[HLE16] Ca2TiO4 [Fddd]: calculated widest gap near the Fermi level = 4.208 eV, calculated gap between filled and empty levels = 4.208 eV
[DFT-PBEsol] cubic Zn3BeSe4 [P-43m], point defect S_Se, substituted fraction x = 1/16: calculated widest gap near the Fermi level = 1.885 eV, calculated gap between filled and empty levels = 1.885 eV
[B1WC] Ag2S3 [Fdd2]: calculated widest gap near the Fermi level = 1.925 eV, calculated gap between filled and empty levels = 1.925 eV
[DFT-HSE06] cubic AuSr2Sb [Fm-3m], neutral point defect V_Sr, 32-atom host supercell: calculated widest gap near the Fermi level = 0.645 eV
[DFT-HSE06] Na5PuO6 [C2/m]: calculated widest gap near the Fermi level = 3.445 eV, calculated gap between filled and empty levels = 3.445 eV, largest spin moment on one atom = 1.312 μB
[revPBE0] trigonal ZnMg5O6 [P-3m1], neutral point defect V_O (site 1 of 3), 48-atom host supercell (remark: doubtful): calculated widest gap near the Fermi level = 2.925 eV
[r2SCAN+D3(BJ)] wurtzite BeO [P63mc]: calculated widest gap near the Fermi level = 8.574 eV, calculated gap between filled and empty levels = 8.574 eV [experimental value: band gap 10.59 eV (wurtzite)]
[DFT-HSE06] Fe2ZrO5 [Cmcm], neutral O vacancy (next to 2 Fe and 1 Zr), 48-atom cell (remark: doubtful: a hybrid seldom loses a moment, so this one has probably kept a false state from its start): calculated widest gap near the Fermi level = 0.868 eV, calculated gap between filled and empty levels = 0.487 eV, net spin moment of the cell = 0.000 μB, largest spin moment on one atom = 4.111 μB
[TASK] tetragonal SiS2 [I-42d], Mn substituting for Si, 1 in 8 (remark: doubtful): calculated widest gap near the Fermi level = 1.565 eV
[DFT-HSE06] rhombohedral LaGaO3 [R-3c]: calculated widest gap near the Fermi level = 5.499 eV, calculated gap between filled and empty levels = 5.499 eV [experimental value: LaGaO3 (Pnma): band gap 4.4 eV]
[rVV10] monoclinic ReMoS4 [Pm], point defect Br_S (site 6 of 8), substituted fraction x = 1/16: calculated widest gap near the Fermi level = 0.418 eV, calculated gap between filled and empty levels = 0.000 eV
[RS-DDH] orthorhombic Sr3SiO [Imma], point defect Sn_Si, substituted fraction x = 1/8: calculated widest gap near the Fermi level = 0.498 eV, calculated gap between filled and empty levels = 0.498 eV [experimental value: Sr3SiO (Pnma): optical gap 0.84 eV (from a Tauc plot for a direct gap, at room temperature, by diffuse reflectance, on a pressed powder)]
[CAM-B3LYP] orthorhombic HgCd3S3Se [Amm2], point defect Te_Se, substituted fraction x = 1/4: calculated widest gap near the Fermi level = 3.642 eV, calculated gap between filled and empty levels = 3.642 eV
[HISS] corundum-type In2O3 [R-3c], point defect Li_In, 6.25% Li-doped (remark: doubtful: the cell isn't fully relaxed): calculated widest gap near the Fermi level = 1.713 eV, calculated gap between filled and empty levels = 0.930 eV, net spin moment of the cell = 2 μB, largest spin moment on one atom = 0.611 μB [experimental value: undoped In2O3 (corundum (α), R-3c): optical gap 3.7 eV]
[DFT-HSE06] K2CdN12 [C2/m], neutral N vacancy (site 5 of 6), 45-atom cell: calculated widest gap near the Fermi level = 2.880 eV, calculated gap between filled and empty levels = 1.326 eV, net spin moment of the cell = 1 μB, largest spin moment on one atom = 0.205 μB
[DD-r2SCANH] orthorhombic PdSr2O4 [Pbam]: calculated widest gap near the Fermi level = 2.409 eV, calculated gap between filled and empty levels = 2.409 eV
[DFT-PBEsol] LiNbO3-type TiZnO3, point defect Ru_Zn, substituted fraction x = 1/8: calculated widest gap near the Fermi level = 1.575 eV, calculated gap between filled and empty levels = 1.575 eV [experimental value: undoped TiZnO3 (R-3): band gap 3.1 eV]
[DFT-r2SCAN] cubic Mg3N2 [Ia-3], point defect Fe_Mg, substituted fraction x = 1/24 (remark: doubtful): calculated widest gap near the Fermi level = 0.893 eV [experimental value: undoped Mg3N2 (Ia-3): band gap 2.8 eV]
[AM05] monoclinic PtCs2P2 [C2/c], point defect C_P, substituted fraction x = 1/12: calculated widest gap near the Fermi level = 0.239 eV, calculated gap between filled and empty levels = 0.080 eV
[PBE0] orthorhombic AuKRbSb [Ama2], neutral point defect K_Au, 32-atom host supercell: calculated widest gap near the Fermi level = 1.820 eV, calculated gap between filled and empty levels = 1.820 eV
[DFT-HSE06] CdSnPAs [I212121]: calculated widest gap near the Fermi level = 0.838 eV, calculated gap between filled and empty levels = 0.838 eV
[WC] half-Heusler PdZrGe, point defect Nb_Zr, substituted fraction x = 1/8: calculated widest gap near the Fermi level = 0.742 eV, calculated gap between filled and empty levels = 0.000 eV
[DFT-r2SCAN] tetragonal ordered GaP0.125As0.875 [I-42m], point defect Pb_Ga (next to 3 As and 1 P), substituted fraction x = 1/16: calculated widest gap near the Fermi level = 0.475 eV, calculated gap between filled and empty levels = 0.000 eV
[DFT-HSE06] tetragonal TlLi2I3 [P-4m2], point defect Cd_Tl, substituted fraction x = 1/4: calculated widest gap near the Fermi level = 1.428 eV, calculated gap between filled and empty levels = 0.844 eV, net spin moment of the cell = 1 μB, largest spin moment on one atom = 0.360 μB